crystal & space group & theory & average volume per atom [Å³/atom] & experiment \\
\hline
NaBa2TaO5 & No. 71 & MACE-MPA-0 (machine-learned potential) & 18.1 & - \\
TaPt3 & No. 221 & DFT-r2SCAN & 15.7 & TaPt3 (Pmmn): volume = 15.39 Å³/atom (diffraction) \\